Simulation summary

Within SevenNet-0+D3(BJ) (machine-learned potential), LaO2 in Immm is found to have a volume per atom of 16.1 Å³/atom.

Within PBEsol, Al2Mn in Fddd is found to have a volume per atom of 13.1 Å³/atom.

ZrMoO5 in C2/c was studied in CHGNet 0.3.0+D3(BJ) (machine-learned potential), where its volume per atom equals 16.3 Å³/atom.

Within PET-OMat-S (machine-learned potential), PtRh2Ir in R-3m is found to have a volume per atom of 14.5 Å³/atom.

Within r2SCAN, AlCo2W in P4/mmm is found to have a volume per atom of 12.0 Å³/atom.

Within r2SCAN, Bi4PtNi3Ti3 in Cm is found to have a volume per atom of 20.4 Å³/atom.

ZrHf5S3 in R3 was studied in N12, where its volume per atom equals 18.6 Å³/atom.

Within MACE-MPA-0 (machine-learned potential), NiMoB2 in P21/m is found to have a volume per atom of 9.2 Å³/atom.

Within LDA, 2H-niobium(IV) telluride is found to have a volume per atom of 24.4 Å³/atom. In experiments on NbTe2 (C2/m), the volume is 26.20 Å³/atom (diffraction).

ordered InP0.5Sb0.5 in P-3m1 was studied in r2SCAN+D3(BJ), where its volume per atom equals 23.9 Å³/atom.

Within N12, Cs3NaLa2Ru2O12 in P-4m2 is found to have a volume per atom of 15.6 Å³/atom.

Te2SeO7 in Pmn21 was studied in SevenNet-l3i5+D3(BJ) (machine-learned potential), where its volume per atom equals 15.3 Å³/atom.